Calculations on a (100)-oriented surface of ordered Cd$_{0.8}$Hg$_{0.2}$Se (I$\bar{4}$m2) (6.5 Å thick) with DFT (PBEsol) yield a surface energy of 0.34 J/m².

With HSE12s, we obtain for the (001) surface of Y2FeC2 (C2/m) (5.6 Å film) a calculated band gap of 0.00 eV.

Calculations on Mo$_{3}$Ru$_{2}$Ni (P$\bar{6}$m2) with r2SCAN meta-GGA yield a calculated band gap of 0.00 eV.

With DFT (PBEsol), we obtain for Ir2ErSi2 (I4/mmm, tetragonal) a density of states within about 0.2 eV of the Fermi level of 1.120 states/eV per atom, a spin polarisation near the Fermi level of -75.06 % and a largest spin moment on one atom of 2.548 μB. In experiments on it, the ordered moment is 8.76 μB (for Er, neutron diffraction and Mössbauer study).

Calculations on a (110)-oriented surface of Al$_{2}$GeS (I$\bar{4}$2d) (9.9 Å thick) with DFT-LDA yield an ionization potential of 5.11 eV.

With r2SCAN meta-GGA, we obtain for a (010) film of Sc5HfZn6 (about 14 Å thick ({110} on the underlying cubic axes), with Lu for the outermost Sc) a work function of 3.56 eV.

Calculations on BaMg$_{2}$FeH$_{8}$ (P$\bar{3}$m1) with r2SCAN meta-GGA yield an energy of formation of -0.44 eV per atom.

With r2SCAN meta-GGA, we obtain for a neutral In vacancy in BaMg2AgIn (I4mm) (45-atom cell, from the pure elements) a defect formation energy of 0.94 eV.

Calculations on TiMo$_{2}$NbSe$_{8}$ (Pmm2) with HSE06 hybrid DFT yield a density of states within about 0.4 eV of the Fermi level of 0.374 states/eV per atom.

With r2SCAN meta-GGA, we obtain for O$_\text{N}$ in Mn$_{8}$N (Fm$\bar{3}$m) (1 out of 4) (remark: doubtful: the cells may be in different spin or electronic states, so their differences needn't come from the stated change) a substitution energy of 0.84 eV.

Calculations on neutral V$_\text{Rh}$ (site 4 of 4) in Sc$_{2}$TaRh$_{9}$ (P4/mmm) (48-atom supercell, referenced to the pure elements) with SevenNet-l3i5 (machine-learned potential) yield a defect formation energy of 1.76 eV.

With r2SCAN meta-GGA, we obtain for neutral Kr$_\text{i}$ in Ba$_{2}$Au$_{5}$As$_{3}$ (P$\bar{4}$m2) (simulation box of 30 atoms) a largest shift of a host atom of 1.827 Å.

With r2SCAN meta-GGA, we obtain for Sc2RuIr (Fm-3m) an energy of formation of -0.91 eV per atom.

Calculations on KRuPb$_{2}$O$_{6}$ (P2$_{1}$/c) with r2SCAN meta-GGA (remark: doubtful; without LO-TO splitting) yield a top optical phonon of 637 cm⁻¹.

With HSEsol, we obtain for a (110)-oriented surface of Sc$_{3}$Zn$_{2}$Ga (P4/mmm) (7.0 Å thick) a density of states within about 0.2 eV of the Fermi level of 0.672 states/eV per atom.

Calculations on a (100)-oriented surface of YNbAsO (P4/nmm) (9.8 Å thick) with HSE06 hybrid DFT (remark: doubtful: it includes the strain energy of another functional's geometry) yield a surface energy of 1.58 J/m².

Calculations on Ti$_{12}$Mo$_{2}$FeNi (Cmmm) with PET-OMat-S (machine-learned potential) yield a transverse speed of sound in a polycrystal of 2.719 km/s and an elastic Debye temperature of 361.4 K.

Calculations on a (110)-oriented surface of FeF$_{2}$ (C2/m) (3.7 Å thick) with r2SCAN meta-GGA (remark: not the ground state; doubtful: it includes the strain energy of another functional's geometry) yield a surface energy of 0.45 J/m².

Calculations on a (100)-oriented surface of BaMgIn$_{3}$ (I$\bar{4}$m2) (4.8 Å thick) with r2SCAN meta-GGA yield a mean distance to the nearest neighbour of 3.035 Å, a distance between the film's outermost nuclei of 3.254 Å and a shortest distance between two atoms of 2.889 Å.

With HISS, we obtain for a substitutional Br impurity at the I site in Cl2FrI (R-3m) (substitution level 1/8) a calculated widest gap near the Fermi level of 4.069 eV and a calculated gap between filled and empty levels of 4.069 eV.

With PET-OMat-S (machine-learned potential), we obtain for LaYCu$_{2}$ (Fm$\bar{3}$m) a shear modulus (Hill average) of 21.53 GPa, a Young's modulus (Hill average) of 57.73 GPa, an elastic constant C11 of 91.00 GPa, an elastic constant C12 of 45.19 GPa, an elastic constant C44 of 20.65 GPa and a Poisson's ratio (Hill average) of 0.341.

Calculations on P substituting for C (site 1 of 2) in Ti4C3Sb (P63/mmc) (16.7% P) with WC yield a density of states within about 0.4 eV of the Fermi level of 0.460 states/eV per atom.

With HSE06+D3, we obtain for InRhBr$_{6}$ (C2) a mean spacing of the layers of 6.361 Å.

With MACE-MPA-0 (machine-learned potential), we obtain for CaMg$_{2}$Cu$_{2}$ (P$\bar{1}$) a bulk modulus of 39 GPa.

Calculations on a (110)-oriented surface of Ti$_{2}$V$_{2}$Mn (I4/mmm) (6.4 Å thick) with r2SCAN meta-GGA (remark: doubtful) yield a mean distance to the nearest neighbour of 2.538 Å, a distance between the film's outermost nuclei of 4.494 Å and a shortest distance between two atoms of 2.442 Å.

Calculations on YTlSeTe (P$\bar{6}$m2) with WC (remark: doubtful: it includes the strain energy of another functional's geometry) yield an energy of formation of -1.18 eV per atom.

Calculations on neutral In$_\text{Hf}$ in HfRu$_{2}$In (P4/mmm) (32-atom supercell, referenced to the pure elements) with HSE06 hybrid DFT (remark: doubtful: it includes the strain energy of another functional's geometry) yield a defect formation energy of 1.79 eV.

With HSE06 hybrid DFT, we obtain for a neutral N vacancy (next to 1 Ge and 3 Si) in SnGe2Si3N8 (R-3m) (28-atom cell) a calculated widest gap near the Fermi level of 1.104 eV and a calculated gap between filled and empty levels of 0.000 eV.

With r2SCAN meta-GGA, we obtain for Ag$_\text{Ru}$ in Ti$_{3}$MoRu$_{2}$ (P4/mmm) (1 out of 8) a density of states within about 0.4 eV of the Fermi level of 0.659 states/eV per atom.

With r2SCAN meta-GGA, we obtain for a (100)-oriented surface of Hg$_{3}$STe$_{2}$ (Cmc2$_{1}$) (6.7 Å thick) an ionization potential of 5.58 eV.

With MS-PBEl, we obtain for the (010) surface of GaAl3N2P2 (Cm) (6.9 Å film) an ionization potential of 5.31 eV.

With r2SCAN meta-GGA, we obtain for a neutral Pb-on-Se antisite (next to 2 Pb and 4 Sn) in PbSn4Se5 (C2/m) (30-atom cell, from the pure elements) a defect formation energy of 2.25 eV.